Calculated properties

- S2ScTl(11-20) surface in P6_3/mmc, against: TiO2: HSE06, with the vacuum from r2SCAN+rVV10 ionization energy (HSE06) 4.38 eV, depth of the HSE06 conduction band minimum below the vacuum level 2.93 eV
- CsLi2Pt3 in P6/mmm: PBE magnetic moment 0.00 μB/atom
- SiMe3(NiPr2), 250 °C: PySCF (B3LYP, small basis) TS energy on the oxide surface 0.70 eV, oxide-surface reaction energy -1.06 eV, log₁₀ S (selectivity for oxide) 10.4
- AuCd-type MoPt: r2SCAN+rVV10 formation energy -0.35 eV/atom
- Ti4W8B16H in Cm, no spin: r2SCAN formation energy -0.59 eV/atom
- F5TeTl in P2_1/m: r2SCAN D_calc 5.66 g cm⁻³, energy relative to competing phases -89 meV/atom, E_coh per atom 3.47 eV/atom
- Be2CuNi in Fm-3m: r2SCAN computed electronic band gap 0.00 eV
- ScNiGa5 in P4/mmm: r2SCAN mean atomic volume 15.9 Å3/atom
- GaAs doped with carbon to 10^19.25 atoms/cm³ and grown at a temperature of 725 °C (anion share 0): VASP (PBEsol with hybrid band edges) (remark: in holes, at the solubility limit) log10 doping limit (cm⁻³) 16.09
- Σ7(21-30) ruthenium bicrystal with two P impurity atoms at the interface: our DFT code (PBE) grain boundary formation energy -0.470 J m-2, embrittling potency 1.31 eV per solute, grain boundary excess length 0.880 Å
- Cd-doped GaP (3×10¹⁶ cm⁻³) under +0.6% strain: effective-mass theory with HSE06 parameters and dopant level binding energy (BE) 60.6 meV, root-mean-square radius 1.93 nm
- BaRh3AlP2 in P4/nmm: r2SCAN magnetic moment 0.00 μB/atom
- Ba2Si in Pnma: PBE mean atomic volume 38.5 Å3/atom
- AuSn2 in P6_3mc: r2SCAN+rVV10 magnetic moment 0.00 μB/atom
- Al3Os in P6_3/mmc, interstitial He atom: r2SCAN Eb of one added He atom -1.69 eV, volume change on inserting one He atom 3.1 Å3, difference in total cell magnetic moment (with minus without one interstitial He atom) 0.00 Bohr magnetons
- copper aluminum sulfide in R3m: HSE06+D3 computed direct gap Eg^dir 0.97 eV, D_calc 3.55 g cm⁻³, energy relative to competing phases 133 meV/atom [measured: CuAlS2 (chalcopyrite, I-42d): band gap 3.49 eV (direct), density 3.47 g/cm³]
- Co5Ge2Mn in P4/mmm: r2SCAN mean atomic volume 11.5 Å3/atom
- SiC: 4H-SiC with 3 Si added and 2 C removed, structure 6f5b3b: our DFT code (PBEsol) E − E_start 0.72 eV
- ordered LaSb0.2As0.8 in P4/nmm: r2SCAN+rVV10 D_calc 6.07 g cm⁻³, energy relative to competing phases 20 meV/atom, E_coh per atom 5.37 eV/atom, N(EF) 0.05 per eV per atom
- ordered LaBr1.5Cl1.5 in P-6: r2SCAN+D3 formation energy -2.58 eV/atom
- As4Ni4RbY(001) surface in P4/nmm, spin-restricted: r2SCAN surface energy σ 0.37 J m-2
- Ac2Rh5B4 in Fmmm, (111) surface: r2SCAN surface energy σ 1.55 J m-2
- ZnTe grown in a hydrogen ambient (10^−1 bar, 1000 °C, anion share 0.45) with As at a doping level of 10^18.3 cm⁻³ and given a post-growth anneal at 500 °C: HSE (33% exact exchange) with PBEsol spin-orbit shift acceptor ionisation energy 0.0481 eV
- AuBaBi in P6_3/mmc: r2SCAN+rVV10 magnetic moment 0.00 μB/atom
- BiTeI in P3m1: rev-vdW-DF2 formation energy -0.35 eV/atom [measured: formation enthalpy -82.58 kJ/mol, or -0.2853 eV/atom (298 K, EMF data of Aliev and Babanly 2008)]
- LiY2Ru in P4/mmm, (001) surface: r2SCAN+rVV10 surface energy σ 0.62 J m-2
- BaPd(SeO3)2 in C2/m: r2SCAN formation energy -1.39 eV/atom
- InIr2Zr2 in P4/mbm: r2SCAN D_calc 11.94 g cm⁻³, energy relative to competing phases 13 meV/atom, E_coh per atom 6.42 eV/atom, N(EF) 0.51 per eV per atom
- lithium zinc vanadate in R3: a hybrid's calculation of manganese's light (HSE06 ΔSCF on r2SCAN+U's structure, scaled to measurement) Eem(Mn²⁺) 2.16 eV
- BiCd2GaO6 in R3, gap: HSE06, wavelength: 589, thickness: 500: r2SCAN computed Kane energy EP of the lowest direct interband transition 0.05 eV
- AlCuI4 in I-4: r2SCAN magnetic moment 0.00 μB/atom
- Bi4O9Sm2 in P2: HSE06 D_calc 8.09 g cm⁻³